First-principles data

Task: estimate the DFT (r2SCAN) result for B1 scandium arsenide.
Answer: atomic volume 20.5 Å³/atom
As measured, it has a volume of 20.39 Å³/atom (diffraction).

Q: What does HSE06@PBE give for cubic rubidium zinc fluoride (keeping the KZnF3 lattice)?
A: The calculated minimum direct energy gap is 7.872 eV.